C3H7NO2 (Pna21): calculated and measured properties

Volume: calculated: r2SCAN+rVV10 7.7 Å³/atom | expt.: 8.12 Å³/atom (293 K, diffraction); 8.13 Å³/atom (293 K, diffraction)